Simulation summary

- As$_2$S$_3$ (Pnma), on the lattice of Sb2S3: HSE12 calculated minimum direct band gap 1.649 eV [experiment: unstrained As2S3 (phase not stated): smallest direct gap = 2.9 eV (single crystal, 10 K, strong direct-transition edge, optical absorption)]
- SnZnHg$_4$Se$_4$Te$_2$ (Cm), at 4 GPa: HSE06 calculated minimum direct band gap 1.306 eV
- Cd$_5$STe$_4$ (R3m), +0.8% uniaxial strain along [1-100]: HSE06 calculated minimum direct band gap 1.125 eV, E$_{strained}$ − E$_{unstrained}$ 0.282 meV per atom, uniaxial stress (tension positive) 0.341 GPa
- Sc$_2$CF$_2$ (R$\bar{3}$m), +2.25% biaxial strain in the (0001) plane, other dimensions held: mTASK calculated minimum direct band gap 2.566 eV
- 3R-GaSe, +2.4% uniaxial strain along [1-100]: LDA calculated minimum direct band gap 0.555 eV [experiment: unstrained GaSe (R3m): band gap = 2.1 eV (Photoluminescence)]
- RbAsCl$_3$F (P1), -3% biaxial strain in the (001) plane: TASK calculated minimum direct band gap 4.763 eV
- Cs2AsF5 (I4mm): SCAN+rVV10 calculated minimum direct band gap 5.193 eV
- CaHfO3 (Imma): DD-RSH-CAM calculated minimum direct band gap 6.948 eV
- MgTl$_2$Se$_4$ (P$\bar{4}$2m): HISS calculated minimum direct band gap 1.307 eV
- Al$_4$PAs$_3$ (Pmm2): evGW@r2SCAN calculated minimum direct band gap 2.295 eV
- BePb$_4$S$_5$ (Immm): HSE06 calculated minimum direct band gap 1.063 eV
- GaAl2P3 (Imm2), +2% biaxial strain in the (001) plane: HSE06 calculated minimum direct band gap 2.657 eV
- NaCl-type NaBr: GW (G₀W₀@PBEsol) calculated minimum direct band gap 6.685 eV [experiment: optical gap = 6.7 eV (lowest absorption peak)]
- GaScAl$_2$N$_4$ (Cm): HSE06 calculated minimum direct band gap 3.414 eV
- β-Bi$_2$Ti$_4$O$_{11}$, +1% uniaxial strain along [010]: r2SCAN+SOC calculated minimum direct band gap 2.920 eV
- ScAl3O6 (P-6m2), on the lattice of ScGa3O6: HSE06 calculated minimum direct band gap 4.705 eV